First-principles data

| Compound | Symmetry | System | Method | Remark | Result | experiment |
|---|---|---|---|---|---|---|
| Ni9In3H2 | P-3m1, No. 164 | - | r2SCAN | - | formation energy -0.11 eV/atom | - |
| Tl2PdF5 | P4/mmm, No. 123 | - | r2SCAN | - | density 6.63 g/cm³; energy above competing phases 47 meV/atom | - |
| Ta3S2 | I4/mmm, No. 139 | - | the bands' velocities (r2SCAN, with PBEsol's spin-orbit correction) | - | plasma energy in r2SCAN 4.18 eV | - |
| L12 Ni3In | - | (2 1 1) face | r2SCAN | - | work function 4.41 eV | - |
| LiAg2AsSe4 | I-42m, No. 121 | - | r2SCAN+rVV10 | - | volume 25.3 Å³/atom | - |
| Li2BaMnV2O8 | P-3 | - | r2SCAN+U | - | density 4.15 g/cm³; energy above competing phases -2 meV/atom | - |
| tistarite (titanium(III) oxide) | - | wavelength: 1240, thickness: 10 | r2SCAN | - | reflectance at 1240 nm 60 %; plasmonic quality −ε1/ε2 at 1240 nm 0.00; lightness L* 82; redness a* -13; yellowness b* 21; chroma C* 24 | - |
| B1 lead sulfide | - | - | r2SCAN | - | shear modulus 32 GPa; Young's modulus 81 GPa | shear modulus = 33 GPa (cubic, 293 K, polycrystal average from single-crystal data), Young's modulus = 71.5 GPa (galena) |
| hafnium diarsenide | Pnma, No. 62 | - | r2SCAN with the coupling to phonons | - | Sommerfeld coefficient γ in r2SCAN 0.74 mJ/(mol K²) | - |
| CsCr2Te4 | P2/m | - | r2SCAN | the magnetic order is undecided | net magnetic moment 0.80 μB/atom | - |
| Gd2TiO5 | Pnma | (010) surface | r2SCAN+U | - | surface energy 1.10 J/m2 | - |
| cobalt distannide | I4/mcm, No. 140 | - | r2SCAN | - | reflectance at 58.4 nm by TDDFT 2 %; reflectance at 30.4 nm by TDDFT 0.62 %; depth of absorption at 58.4 nm by TDDFT 31.4 nm; depth of absorption at 30.4 nm by TDDFT 15.4 nm | - |
| BaSr3Ti4O12 | P4/mmm, No. 123 | - | r2SCANh | without LO-TO splitting | highest zone-center phonon frequency 790 cm-1 | - |
| CuAl5Te8 | P-42m, No. 111 | - | r2SCAN+rVV10 | - | density 4.79 g/cm³; energy above competing phases 7 meV/atom; cohesive energy 3.53 eV/atom | - |
| MoOs3 | P6_3/mmc, No. 194 | - | r2SCAN | - | bulk modulus 385 GPa | - |
| calcium fluoride phosphate | P6_3/m, No. 176 | - | G0W0 from r2SCAN | - | calculated least direct gap by G0W0 with spin-orbit coupling 8.97 eV; calculated excess of the least direct gap over the band gap by G0W0 with spin-orbit coupling 0.05 eV | - |
| Ba4Sn9Bi3 | P6_3/mmc, No. 194 | - | r2SCAN+rVV10 | - | net magnetic moment 0.00 μB/atom | - |
| Ca3Bi2Te6 | R-3m | - | strained cells' stresses (r2SCAN+rVV10) | - | longitudinal modulus, as AMSET was given it 62 GPa | - |
| tavorite vanadium fluorophosphate | - | - | r2SCAN+rVV10 | - | density 3.47 g/cm³; energy above competing phases -7 meV/atom; cohesive energy 5.59 eV/atom | - |
| AgMg2InTe4 | I-42m, No. 121 | - | HSE06 | - | birefringence at 248 nm on HSE06's bands 0.052; refractive index at 248 nm on HSE06's bands 2.94 | - |
| copper(II) iodate | P2_1, No. 4 | - | r2SCAN+U | without scattering by spins | lattice thermal conductivity along a at 300 K by the Boltzmann equation in r2SCAN+U 1.82 W/(m K); lattice thermal conductivity along b at 300 K by the Boltzmann equation in r2SCAN+U 1.18 W/(m K); lattice thermal conductivity along c at 300 K by the Boltzmann equation in r2SCAN+U 1.74 W/(m K); lattice thermal conductivity in its best direction at 300 K by the Boltzmann equation in r2SCAN+U 2.17 W/(m K); mean lattice thermal conductivity with one isotope of each element at 300 K by the Boltzmann equation in r2SCAN+U 1.61 W/(m K) | - |
| barium zinc oxysulfide | Cmcm, No. 63 | - | HSE06 | - | calculated least direct gap 3.65 eV; calculated band gap with spin-orbit coupling 3.40 eV; density 5.31 g/cm³; energy above competing phases 2 meV/atom | band gap = 3.9 eV (powder, diffuse reflectance) |
| Mg2ZnAs2 | P3m1, No. 156 | - | r2SCAN | - | lattice thermal conductivity in its best direction at 300 K by the Boltzmann equation in r2SCAN 2.07 W/(m K) | - |
| Pr2Cu7Al3 | P2/m, No. 10 | - | r2SCAN | 4f moments left out | net magnetic moment 0.00 μB/atom | - |